Calculated properties

Calculations on gold [Fm$\bar{3}$m] with DFT-PBE yield an elastic stiffness constant C$_{44}$ of 26.86 GPa. Experimentally, it has a C44 of 42 GPa (cubic, single crystal, 296.5 K). With SevenNet-0 (machine-learned potential), we obtain for cesium hexafluoroaluminate [Fm$\bar{3}$m] a mean atomic volume of 21 Å³/atom. Experimentally, Cs3AlF6 (Fm-3m) has a volume of 20.26 Å³/atom (diffraction). With DFT-PBEsol, we obtain for GeTaP$_2$Cl [Ima2] a mean atomic volume of 21 Å³/atom. With HSE06@PBE, we obtain for Ge5SiN8 [Pm] (+0.75% uniaxial strain along [010]) a computed lowest direct bandgap of 3.701 eV. Calculations on wurtzite boron phosphide ((0001) plane strained biaxially by +1%) with DFT-PBE (remark: doubtful) yield an average electron effective mass of 0.32 m_0. Experiment gives unstrained BP (zincblende, F-43m) an electron mass of 0.67 m_e (300 K). Calculations on Y$_3$InAlN$_5$ [Cm] with DFT-PBEsol yield an average electron effective mass of 0.40 m_0. Calculations on Nb$_3$MoS$_8$ [P$\bar{6}$m2] with TPSS yield a net magnetization of 0.0 μ_B/atom. With DFT (LDA), we obtain for HfRh3 [Pm-3m] (at 20 GPa) a computed band gap of 0.0 eV. Experimentally, HfRh3 (Cu3Au type, Pm-3m) at ambient pressure has a band gap of 0 eV (a metal, no gap). With vdW-DF2, we obtain for O3-nickel dioxide (relaxed from R$\bar{3}$m) a computed lowest direct bandgap of 0.951 eV. With DFT-PBE, we obtain for La$_{11}$Co$_4$Ge$_6$ [C2/m] a formation energy of -0.6 eV per atom. Calculations on NaNiMo$_2$O$_8$ [P2/c] with PBE+U yield a lattice constant a of 9.841 angstrom, a b-axis length of 5.767 angstrom, a c-axis lattice parameter of 5.042 angstrom and a conventional unit-cell parameter β of 90.50 degrees. Calculations on TaNb2P3 [Cmmm] with DFT-PBE (remark: doubtful: it includes the strain energy of another functional's geometry) yield a formation energy of -0.6 eV per atom. With DFT-PBEsol, we obtain for NiCuAl [I4mm] ((100) plane strained biaxially by -1%) a mean atomic volume of 12 Å³/atom. With MACE-MPA-0 (machine-learned potential), we obtain for Sn5Te4 [I4/mmm] (remark: without LO-TO splitting) a top zone-centre optical mode of 112 1/cm. With rev-vdW-DF2, we obtain for Au$_4$C$_2$Ge [R3m] a mean atomic volume of 16 Å³/atom. With PBE+U, we obtain for lithium manganese(III) oxide [P$\bar{1}$] a net magnetization of 0.0 μ_B/atom. Calculations on ScAlN2 [P3m1] with DFT-PBE yield a computed lowest direct bandgap of 3.172 eV. Calculations on Cs$_2$PbHgBr$_6$ [P4/mmm] with SevenNet-0 (machine-learned potential) yield a bulk modulus B$_0$ of 21 GPa. With HSE06@PBE, we obtain for wurtzite beryllium telluride ([11$\bar{2}$0] axis strained uniaxially by -0.75%) a computed band gap of 2.8 eV. When unstrained BeTe (F-43m) is measured, the band gap is 2.8 eV. Calculations on Ba$_2$BiTaO$_6$ [Amm2] (initial symmetry: Cm (No. 8)) with DFT (LDA) (remark: doubtful: it includes the strain energy of another functional's geometry) yield an energy per atom referenced to the Amm2 structure of 0.02 meV per atom. Calculations on YZnFeO4 [R3m] with PET-OMat-S (machine-learned potential) yield a bulk modulus B$_0$ of 144 GPa. With r²SCAN+D3(BJ), we obtain for PbGeCS [P3m1] (remark: doubtful: it includes the strain energy of another functional's geometry) a formation energy of 0.4 eV per atom. With rSCAN, we obtain for Co$_3$NiSi$_8$ [Cmmm] a DOS within ~0.4 eV of E$_F$ of 0.263 states/eV per atom. Calculations on LuCdGe [P6$_3$mc] with DFT-PBE yield a crystal density of 9.252 g/cc, a mean NN distance of 2.876 angstrom, a lattice constant a of 4.726 angstrom, a c-axis lattice parameter of 6.682 angstrom and a ⟨d$_{NN}$⟩ (Cd site, 7-fold coordination) of 2.987 angstrom. Calculations on dimanganese antimonide [P4/nmm] with DFT-PBEsol (remark: not the ground state) yield a DOS within ~0.2 eV of E$_F$ of 0.908 states/eV per atom, a spin polarisation near the Fermi level of -11.11 % and a highest spin moment of any atom of 2.905 Bohr magnetons. As measured, it has an ordered moment of 3.87 μB (Cu2Sb type, for Mn, Mn II site). With DFT-r2SCAN, we obtain for PdPt3SiGe3 [Pm] a lattice constant a of 5.737 angstrom, a b-axis length of 3.658 angstrom, a c-axis lattice parameter of 6.117 angstrom, a crystal density of 12.13 g/cc, a mean NN distance of 2.465 angstrom and a conventional unit-cell parameter β of 90.17 degrees. With DFT-r2SCAN, we obtain for SnSiGeO6 [P1] a longest Ge–neighbour distance in the first coordination sphere of 1.752 angstrom. With r²SCAN+rVV10, we obtain for Ca$_3$ZnO$_4$ [P4/mmm] an average electron effective mass of 0.41 m_0. Calculations on Li$_2$Fe$_3$TeO$_8$ [P6$_3$mc] ((0001) plane strained biaxially by +4.5%) with DFT-PBE (remark: doubtful) yield a DOS within ~0.4 eV of E$_F$ of 0.455 states/eV per atom and a spin polarisation near the Fermi level of -50.88 %. Calculations on HfZrN$_2$ [Cm] with SevenNet-l3i5 (machine-learned potential) yield a bulk modulus B$_0$ of 252 GPa. With DFT-PBE, we obtain for Pb$_2$ZrNbO$_6$ [P4/mmm] (shear strain of +2.4% between the [110] and [001] directions) (remark: doubtful: the cells may differ in a second way, such as a distortion that only some of them made, so their differences needn't come from the stated change) a DOS within ~0.2 eV of E$_F$ of 0.319 states/eV per atom. With DFT-PBEsol, we obtain for cubic CsPbBr3 [Pm-3m] (+3.6% shear strain between [110] and [001]) a mean NN distance of 3.166 angstrom, a min. Pb–1NN distance of 2.933 angstrom and a longest Pb–neighbour distance in the first coordination sphere of 2.934 angstrom.